crystal, space group, system, functional, result, observed
trigonal elemental selenium, No. 152, +4.5% biaxial strain parallel to (0001), rev-vdW-DF2, volume 27 Å³/atom, unstrained Se (P3121): volume = 27.26 Å³/atom (diffraction)
V3InO6, R3, -, MACE-MPA-0 (machine-learned potential), bulk modulus 186 GPa, -
HfTiCSb, No. 186, -, r²SCAN+rVV10, density of states within about 0.2 eV of the Fermi level 0.549 states/eV per atom, -
CaMg2Sb2, No. 164, +2% biaxial strain parallel to (0001), LDA, "energy relative to the unstrained cell 6.045 meV/atom; mean in-plane stress, positive in tension 1.948 GPa", -